Calculations on La₈InBi₅ intermetallic (I4̄) with DFT-r2SCAN yield a volume per atom of 34.8 A^3/atom.

Calculations on the (3 1 0) facet of La₅Au₂ intermetallic (C2/c) with DFT-r2SCAN (remark: perhaps lowered by a distortion) yield an E_surf of 0.89 J/m^2.

With DFT-r2SCAN, we obtain for BaRhBi intermetallic (Pnma) a bulk elastic modulus of 59 GPa.

Calculations on Ba16O15S (Im-3m) with DFT-PBEsol yield a modulus of rigidity of 36 GPa and a Young's modulus E of 92 GPa.

Calculations on ordered Ge₀.₁₂₅Si₀.₈₇₅ (I4̄3m) with r2SCAN+rVV10 yield a computed band gap of 0.73 eV.

With DFT-r2SCAN, we obtain for BaAg intermetallic (Pnma) a volume per atom of 36.3 A^3/atom. Experiment gives it a volume of 35.86 Å³/atom (diffraction).

With the study of adsorption in HSE06 (starting from r2SCAN's structures), we obtain for the (1 0 1) facet of tetra-auricupride (CuAu) a HSE06 ΔE_ads(H) of -0.01 eV, a HSE06 ΔE_ads(S) of -0.56 eV and a ΔΔE_ads(H − S) from HSE06 hybrid DFT of 0.55 eV.

Calculations on the (2 1 0) facet of BaSrSb₃ (barium strontium antimonide) (Pnna) with r2SCAN+rVV10 yield an E_surf of 0.52 J/m^2.

Calculations on GaSiO3 (C2/c) with DD-RSH-CAM with spin-orbit coupling yield a computed DD-RSH-CAM minimum direct gap minus fundamental gap of 0.16 eV.

Calculations on the (5 1 2̄) facet of CuMgGaTe₃ (copper magnesium gallium telluride) (Cm) with r2SCAN+rVV10 yield an E_surf of 0.47 J/m^2.

With r2SCAN, against HSE06's band edges, we obtain for interstitial Li in rhombohedral BiAlO3 (R3c) an E_C − E_D of 0.14 eV, an acceptor energy level E_A measured from the top of the valence band of 4.00 eV and a trap depth of the deepest defect level, relative to the nearest band edge of 0.14 eV.

With the study of a defect (r2SCAN, against HSE06's band edges), we obtain for the N interstitial (Nᵢ) in cubic perovskite barium zirconate a defect formation energy (DFE) with E_F at the center of the band gap, under defect-favoring growth conditions of 4.89 eV and an interstitial formation energy at mid-gap (elemental reference) of 3.86 eV.